First-principles data

DFT-HSE06 gives tetragonal YRhCuSi2 (space group #119) a computed bandgap of 0.00 eV. DFT-PBEsol gives zircon-type ScVO4 (space group #141) (at p = 6 GPa) a computed bandgap of 2.62 eV. Experiment gives ScVO4 (I41/amd) at ambient pressure an optical gap of 3.49 eV (77 K, lowest band of the luminescence excitation spectrum). MACE-MPA-0 (machine-learned potential) predicts that orthorhombic HfTaGe (space group #69) has a formation enthalpy of -0.46 eV atom⁻¹. DFT-HSE06 gives rhombohedral Na4HgSb2 (space group #166) a computed direct band gap of 1.436 eV. DFT-PBEsol predicts that rhombohedral Cr2MoRu (space group #166) has a ρ of 9.716 g/cm3, an average nearest-neighbor distance ⟨d_NN⟩ of 2.555 Å, a cell length a of 4.175 Å, a length of lattice vector c of 10.23 Å and a ⟨d_NN⟩ (Ru site, 8-fold coordination) of 2.556 Å. HSE06+BSE gives AlN (space group P42/mnm) (+2% biaxial strain in the (110) plane, other dimensions held) a refractive index at λ = 589 nm from the Bethe–Salpeter equation of 2.190. In the lab, unstrained AlN (P63mc) shows a refractive index of 2.11 (at 1550 nm, 300 K). DFT-PBEsol predicts that orthorhombic Al3NPAs (space group #44) ([010] axis strained uniaxially by -0.5%) has a lowest optical phonon frequency at Γ (imaginary shown as negative) of 95.14 cm⁻¹, a direction-averaged lattice contribution to the thermal conductivity at 300 K of 20.21 W/mK and a mean κ_lat of the monoisotopic crystal at T = 300 K of 20.21 W/mK. r2SCAN+rVV10 gives ReNi8 (space group I4/mmm) a D(E) averaged from about 0.2 eV below to about 0.2 eV above E_F of 1.182 states/eV per atom.